DFT results

crystal; symmetry; system; experimental value; functional; volume [Å³ per atom]
CuV4; No. 69; at p = 12 GPa; -; r²SCAN+rVV10; 12
Pt2S8VZr; No. 156; at p = 1.5 GPa; -; r²SCAN+D3(BJ); 19
ordered In0.75Ga0.25Sb; No. 166; -; -; DFT (r2SCAN); 27
SrIn4Ge3; P4/mmm; -; -; revTPSS; 25
AlIrO4; No. 59; -; -; DFT (r2SCAN); 10
ordered Sn0.25Ge0.625Si0.125; No. 25; -; -; vdW-DF2; 30
SSeSn; No. 160; -; -; optB88-vdW; 25
RbKMgSnTe4; I222; -; -; DFT (PBEsol); 34
CsCu2P; No. 141; -; -; PET-MAD-S 1.6 (machine-learned potential); 30
NbRe4Ta2; No. 12; -; -; vdW-DF2; 17
PdSe; No. 194; -; PdSe (P42/mbc): volume = 19.50 Å³/atom (153 K, diffraction); SCAN; 18
AgCo4Ni3; No. 156; (0001) biaxial strain, ε = -2.25%; -; DFT (PBEsol); 11
AgCNTe; No. 58; -; -; DFT (PBEsol); 25
ordered Si0.5Ge0.5SbSe3; No. 148; R-3 site ordering, fraction of unlike pairs = 100%; -; MACE-MPA-0+D3(BJ) (machine-learned potential); 26
ordered Ag2Cd0.5Hg0.5SnS2Se2; No. 1; at p = 3 GPa; -; hybrid DFT (HSE06); 25
CoAuCu4Sn6; P-3m1; at 5 GPa; -; SevenNet-l3i5 (machine-learned potential); 19
C8MoSi6Ti; No. 160; at p = 5 GPa; -; DFT (r2SCAN); 11
C4H10; P21/c; at 4 GPa; -; rVV10; 6
NaBeAs; P63/mmc; +2% biaxial strain in the (10-10) plane; unstrained NaBeAs (P63/mmc): volume = 18.85 Å³/atom (diffraction); DFT (LDA); 18
BrCl3Fr3Na; No. 38; -; -; DFT (r2SCAN); 41
C5H3I2N; No. 42; at p = 3 GPa; C5H3I2N (Fmm2) at ambient pressure: volume = 16.30 Å³/atom (148 K, diffraction); rVV10; 14
Mg2OSc6; No. 225; at p = 6 GPa; -; DFT (PBEsol); 19
Co2Ga3HfNi2; No. 115; -; -; DFT (PBEsol); 13
Ge3IrLa; No. 107; -; -; DFT (r2SCAN); 20
SiTi5; No. 155; at p = 5 GPa; -; DFT (r2SCAN); 16
SZr; No. 129; (110) biaxial strain, ε = +1.5%; unstrained SZr (P4/nmm): volume = 19.88 Å³/atom (diffraction); PET-MAD-S 1.6 (machine-learned potential); 19
C2H6Mg; P21/c; -; -; rVV10; 9
Hf4MgN2Te; No. 187; -; -; DFT (PBEsol); 17
AuCuPd2Sn2; No. 156; +0.5% uniaxial strain parallel to [1-100]; -; DFT (r2SCAN); 17
U4B3C5; Pmm2; +1.2% uniaxial strain along [100]; -; PET-MAD-S 1.6 (machine-learned potential); 11
Cu4O3; No. 141; -; volume = 12.09 Å³/atom (diffraction); DFT (r2SCAN); 12
Al4As3Ga2Sb3; No. 156; -; -; MACE-MPA-0 (machine-learned potential); 26